According to PBEsol, Nb3P4Ti [Pmm2, orthorhombic] has a wavenumber of the lowest-lying optical phonon at the Brillouin zone centre (negative if imaginary) of 95.56 cm⁻¹.
According to LDA+U, NiZrO3 [R-3] has a largest single-site spin moment (m_max) of 1.710 μB.
At the MACE-MPA-0 (machine-learned potential) level, O3Sc4 [I4/mmm, tetragonal] (remark: without LO-TO splitting) shows a highest Γ-point phonon frequency of 371 cm⁻¹.
According to rev-vdW-DF2, As2Cu2SSe [Pc, monoclinic] (lattice parameters set to Au2As2SeS values) has a DOS near EF (about ±0.4 eV) of 0.280 states/eV per atom.
In experiments on C18H22Al2O4Se2 (P-1), the volume is 11.39 Å³/atom (163 K, diffraction). According to r2SCAN+D3(BJ), C18H22Al2O4Se2 [P-1, triclinic] has a volume per atom of 11 A^3/atom.
At the r2SCAN level, Nb3Ni2 [P6_3/mmc, hexagonal] (shear strain of +2.25% between the [11-20] and [0001] directions) shows a DOS near EF (about ±0.2 eV) of 1.111 states/eV per atom, an E_strained − E_unstrained of 1.919 meV per atom and a shear component of the stress tensor of 1.629 GPa.
According to LDA (VWN), CrFeRu2Ta2 [C2/m, monoclinic] (uniaxially strained by +4.5% along [100]) has a DOS near EF (about ±0.2 eV) of 1.208 states/eV per atom, a spin polarisation near the Fermi level of -12.27 % and a largest single-site spin moment (m_max) of 1.427 μB.
According to HSE06+BSE, H2LaO4Yb [Pm, monoclinic] (-2.4% biaxial strain in (100), no Poisson relaxation) has a reflectivity R(λ = 589 nm) of 11.45 % and a RI at 589 nm of 2.023.